DFT results

| Compound | Space group | Case | Method | Remark | Result | measured |
|---|---|---|---|---|---|---|
| Tl2HgBr4 | Pbam | - | r2SCAN+rVV10 | - | K0 21 GPa | - |
| Rb2RaMgBr6 | Fm-3m | - | r2SCAN+rVV10 | - | calculated band gap 4.32 eV | - |
| Ba2Ti3V2O9 | P4/mmm | - | DFT-PBE | - | enthalpy of formation -2.76 eV per atom | - |
| PbSnAs2 | P3m1 | - | DFT-r2SCAN | - | mass density 6.57 g/cm³; decomposition energy ΔEd (compound minus competing phases) 12 meV/atom; cohesive energy 3.02 eV per atom; D(EF) 0.02 per eV per atom | - |
| FeAl3O6 | Pc | - | DFT-r2SCAN | - | mass density 4.35 g/cm³; decomposition energy ΔEd (compound minus competing phases) 33 meV/atom; cohesive energy 6.12 eV per atom | - |
| Li2CrO3 | C2/m | double counting: following, kelvin: 600 | PBEsol+DMFT at 600 K, paramagnetic | - | paramagnetic bandgap Eg calculated with DMFT 0.0 eV; m*/m_band (DMFT) 5.1; DMFT Sommerfeld coefficient per mole of formula units 34.0 mJ/(mol K²); largest long-time local moment (z component, paramagnetic DMFT) 1.9 μB; maximum DMFT instantaneous local moment √⟨m_z²⟩ 2.31 μB | - |
| ordered NaBeAs0.5P0.5 | Pmma | - | HSEsol | - | enthalpy of formation -0.51 eV per atom | - |
| LiCr3O8 | C2/m | - | r2SCAN+U | - | enthalpy of formation -1.92 eV per atom | - |
| TmAgTe2 | R3m | - | DFT-HSE06 | 4f levels left out | calculated band gap 1.27 eV | - |
| NaMnAs | P4/nmm | - | r2SCAN+rVV10 | - | highest magnetic moment on any atom 3.93 μB; volume magnetization μ0M 0.00 T; energy advantage of parallel spin alignment over the best alternative arrangement -474 meV per magnetic atom | ordered moment 4.01 μB (for Mn, at 14 K, by neutron diffraction) |
| Mn4FeCr3F20 | P-1 | - | DFT-HSE06 | - | average volume per atom 13.1 Å3/atom | - |
| Mn9O8F2 | C2 | - | r2SCAN+U | the magnetic order is undecided | highest magnetic moment on any atom 4.06 μB; volume magnetization μ0M 0.00 T | - |